DFT results

PdSSe (P2₁2₁2₁) by HSE06 => computed smallest direct band-gap energy Eg,dir 1.54 eV [experimental value: PdSSe (alloy, Pbca): band gap 0.65 eV]
Mn₂NNi₂ (P4/mmm) by r2SCAN => total magnetic moment per atom 0.00 Bohr magnetons per atom
Cu₂GaSe₄Tl (I4̄2m) by HSE06 => E_f -0.48 eV/atom
A-site-ordered perovskite Cu₃Mn₄O₁₂Th, double counting: following, kelvin: 600 by PBEsol+DMFT at 600 K, paramagnetic => paramagnetic DMFT band gap 0.0 eV, mass renormalisation factor within DMFT 4.2, DMFT electronic specific heat coefficient per formula unit 309.4 mJ/(mol K²), largest screened local moment along one axis from paramagnetic DMFT 2.8 μ_B, maximum DMFT instantaneous local moment √⟨m_z²⟩ 3.04 μ_B
BiCsO₆Te (P312) by r2SCAN => cell volume per atom 19.3 A^3/atom
ReOs3B2 (P3m1) by r2SCAN => shear modulus μ 235.4 GPa, Young's modulus E 587 GPa
B₆Co₂₁Ir₂ (Fm3̄m) by r2SCAN => volumetric mass density 9.87 g/cc, formation energy ΔEcp relative to the most competing phases 32 meV per atom, cohesive energy per atom 5.28 eV/atom, DOS at EF 0.82 per eV per atom
AlCsO₆Ti₂ (Immm) by r²SCAN+rVV10 => total magnetic moment per atom 0.00 Bohr magnetons per atom
MgFeInTe4 (P3m1) by r2SCAN => E_f -0.42 eV/atom
CaCo₄O₅ (Pbcn) by a learned potential, harmonic, on a structure that the potential relaxed and DFT didn't => wavenumber of the lowest-lying q = 0 optical phonon computed with an ML potential (negative for an unstable mode) 43 cm-1, ω_max(Γ) (MLIP, no LO-TO splitting) 581 cm-1, lowest vibrational wavenumber among modes that double the unit cell (machine-learned force field, negative when imaginary) 23 cm-1, most negative phonon frequency (MLIP, 0 if no imaginary modes) 0 cm-1, upper limit of the phonon spectrum predicted by an ML potential 584 cm-1, average phonon frequency from a machine-learning interatomic potential 317 cm-1
Mg₂Ni₃Sb₃V (I4̄m2) by PBE => largest site-resolved magnetic moment 1.09 μ_B, volume magnetization μ0M 0.00 T, abs(P(EF)) 0.0 %, magnetic energy difference ΔE = E_other − EFM (lowest-energy other order) -32 meV per magnetic atom
BiCs₂F₆Tl (Fm3̄m) by an optimally tuned hybrid (PBE-based) => tuned amount of Fock exchange in the short range 60.6 %, spread Ω of the Wannier function used in the optimal tuning 2.22 Å²
N₂SU₂ (P3̄m1) by r2SCAN => energy released on reaction with ice 1.09 eV per molecule
HfNbN2 (R-3m) by r2SCAN => shear modulus μ 164.1 GPa, Young's modulus E 415 GPa
tin(II) thiocyanate (P1̄) by r²SCAN+rVV10 => E_f 0.12 eV/atom
Ba₂LuO₆Pa (Fm3̄m) by PBE => E_f -3.33 eV/atom
Li4Ag2In (C2/m) by r²SCAN+rVV10 => volumetric mass density 5.09 g/cc, cohesive energy per atom 2.42 eV/atom, DOS at EF 0.305 per eV per atom
NiVF4 (Cmmm), start: HSE06 by G0W0@HSE06 => bandgap from single-shot GW on top of HSE06 5.05 eV, minimum spin-conserving direct band gap (HSE06+G0W0) 5.11 eV, spin splitting of the conduction band edge (HSE06+G0W0) 0.06 eV, exchange splitting of the valence band maximum from G0W0 on top of HSE06 4.03 eV
FGeNaO₂ (Pna2₁) by r2SCAN => volumetric mass density 4.66 g/cc, cohesive energy per atom 4.40 eV/atom
antifluorite rubidium sulfide (Fm3̄m) by HSE06 => computed smallest direct band-gap energy Eg,dir 3.27 eV, volumetric mass density 2.86 g/cc, formation energy ΔEcp relative to the most competing phases -420 meV per atom [experimental value: density 2.91 g/cm³ (cubic, 298 K)]
Fe₃O₆V (R32) by r²SCAN+U => volumetric mass density 5.14 g/cc, formation energy ΔEcp relative to the most competing phases 12 meV per atom
boron oxyfluoride (P2₁) by r²SCAN+rVV10 => cell volume per atom 11.1 A^3/atom
alpha-manganese telluride (P6₃/mmc) by r²SCAN+rVV10 => cell volume per atom 24.0 A^3/atom [experimental value: volume 25.25 Å³/atom (diffraction)]
CeLu2Sc2Al5 (R-3m) by r2SCAN => shear modulus μ 39 GPa, Young's modulus E 98 GPa
NbNiGa (F-43m) by r2SCAN => volumetric mass density 7.90 g/cc, formation energy ΔEcp relative to the most competing phases -11 meV per atom, cohesive energy per atom 5.08 eV/atom
Cl₆CoNiTl₂ (P4/mmm) by r²SCAN+U => volumetric mass density 5.31 g/cc, formation energy ΔEcp relative to the most competing phases 35 meV per atom
BeNa₂O₁₂Si₅ (C2) by r2SCAN => cell volume per atom 13.0 A^3/atom
Sr4Ag2C6Se5 (P321) by r²SCAN+rVV10 => total magnetic moment per atom 0.00 Bohr magnetons per atom
Cs2CdMnCl6 (P4/mmm) by r²SCAN+U => volumetric mass density 3.83 g/cc, formation energy ΔEcp relative to the most competing phases 8 meV per atom
Ir₂Sn₃Te₃ (R3̄) by r2SCAN => shear modulus μ 57 GPa, Young's modulus E 141 GPa
PdPtI4 (C2/c) by HSE06+D3 => computed bandgap energy 1.60 eV
selenium (R3̄) by PBE => volumetric mass density 3.97 g/cc, formation energy ΔEcp relative to the most competing phases 28 meV per atom, cohesive energy per atom 2.60 eV/atom [experimental value: density 4.71 g/cm³ (rhombohedral Se6 (cyclohexaselenium), 293 K, X-ray density, X-ray diffraction); Se (P3121): cohesive energy 227.2 kJ/mol (standard enthalpy of atomization)]